PBEsol predicts that the (110) surface of FePt2Zn [P4/mmm] (9.8 Å film) has a net magnetic moment of 0.87 μB per atom. rMS-RPBEl gives a neutral Ta vacancy defect (Vac_Ta) (next to 1 Al, 6 Ta and 7 W) in monoclinic Ta-W-Al compound Ta6W5Al [C2/m] (supercell size: 24 atoms, reference: pure elements) (remark: doubtful: it includes the strain energy of another functional's geometry) a formation energy of 4.82 eV. MACE-MPA-0 (machine-learned potential) predicts that monoclinic Mn-Pt-Pd compound MnPt2Pd6 [C2/m] (remark: not the ground state) has a bulk modulus of 170 GPa. OFR2 predicts that tetragonal Ta-Co-Ni compound TaCo2Ni [I-4m2] has a net magnetic moment of 0.42 μB per atom. r2SCAN gives a Hg dopant on a Zn site (Hg_Zn) (site 4 of 7) in monoclinic MgZn7S5Te3 [Cm] (substituted fraction x = 1/14) a substitution energy of 1.45 eV. r2SCAN predicts that a Ta dopant on a Nb site (Ta_Nb) in cubic barium iron niobium oxide Ba2FeNbO6 [Fm-3m] (substituted fraction x = 1/4) (remark: not the ground state) has a substitution energy of -0.58 eV. r²SCAN-L gives a Hf dopant on a Nb site (Hf_Nb) in L10 NbIr (substituted fraction x = 1/16) (remark: doubtful: it includes the strain energy of another functional's geometry) a substitution energy of -0.64 eV. PBEsol gives hexagonal Eu-Cd-Sn compound EuCdSn(10-10) surface [P63mc] (slab thickness = 8.5 Å) a net magnetic moment of 2.38 μB per atom. PBEsol predicts that tetragonal Ba-Au-Sn compound BaAu2Sn2 [P4/nmm] has a volume of 25.6 Å³ per atom. As measured, BaAu2Sn2 (P4/nmm) has a volume of 25.76 Å³/atom (273 K, diffraction). rev-vdW-DF2 predicts that V2GaC MAX phase(10-10) surface (slab thickness = 7.5 Å) (remark: doubtful: it includes the strain energy of another functional's geometry) has a surface energy of 3.15 J/m². r²SCAN+D4 gives a neutral Ag vacancy (site 1 of 3) in Ba4Ag3Ga [Pmm2] (32-atom cell, from the pure elements) a formation energy of 0.67 eV. optPBE-vdW predicts that a neutral Ga vacancy defect (Vac_Ga) (site 3 of 3) in monoclinic In2Ga3AsSb4 [Cm] (supercell size: 30 atoms, reference: pure elements) (remark: doubtful: it includes the strain energy of another functional's geometry) has a formation energy of 1.59 eV. r2SCAN predicts that monoclinic Ga2AlP2Sb(010) surface [Cm] (slab thickness = 6.0 Å) has an ionization potential of 5.42 eV. PBEsol+DMFT gives the (100) surface of YNiP2 [I-4m2] (5.7 Å film) a largest lasting moment of a d shell in the paramagnet of 0.058 μB, a largest instantaneous moment of a d shell of 0.998 μB and a mass enhancement of the quasiparticles of 1.074. PET-OMat-S+D3(BJ) (machine-learned potential) gives trigonal RhTeBr [P3m1] a bulk modulus of 37 GPa. HSE06 predicts that tetragonal hafnium titanium indium carbide Hf2Ti4In2C(101) surface [I4/mmm] (slab thickness = 14.7 Å) has a calculated band gap of 0.00 eV. PET-OMat-S (machine-learned potential) gives tetragonal W-Cr compound W8Cr [I4/mmm] an elastic constant C44 of 130.0 GPa, a highest zone-centre vibration of the computed cell of 253.2 cm⁻¹, a Poisson's ratio (Hill average) of 0.296, a longitudinal speed of sound in a polycrystal of 5.096 km/s, a transverse speed of sound in a polycrystal of 2.741 km/s and an elastic Debye temperature of 363.7 K. rMS-RPBEl predicts that orthorhombic lead iron tin oxide PbFe2SnO6 [Pmn21] (remark: not the ground state; doubtful: it includes the strain energy of another functional's geometry) has a formation energy of -1.02 eV per atom. PBEsol predicts that the (010) surface of NiCu2Sn4 [C2/m] (4.1 Å film) has a surface energy of 0.92 J/m². SevenNet-0 (machine-learned potential) predicts that neutral Au on the In site (Au_In) (site 5 of 6) in triclinic Ag-In-Au-Sn compound AgIn6Au5Sn3 [P1] (supercell size: 30 atoms, reference: pure elements) has a formation energy of 0.46 eV. r2SCAN predicts that a Cd dopant on a Cu site (Cd_Cu) in tetragonal Sc-Ag-Cu compound Sc4AgCu [P4/mmm] (substituted fraction x = 1/4) has a lattice constant a of 3.383 Å, a lattice constant c of 11.03 Å, a mean distance from the doped site to its 8 nearest neighbours of 2.950 Å and a change in volume per atom of 2.082 %. HSE06 predicts that an Al dopant on an In site (Al_In) in cubic Hf-Ru-Rh-In compound HfRuRhIn [F-43m] (substituted fraction x = 1/8) has a density of states within about 0.4 eV of the Fermi level of 0.106 states/eV per atom. HSE12s predicts that tetragonal Cs2MoOCl5(100) surface [I4mm] (slab thickness = 10.7 Å) has a net magnetic moment of 0.11 μB per atom. r²SCAN-L gives orthorhombic Co-Pt compound CoPt2 [Cmcm] a density of states within about 0.2 eV of the Fermi level of 0.936 states/eV per atom, a spin polarisation near the Fermi level of -47.54 % and a largest spin moment on one atom of 1.963 μB.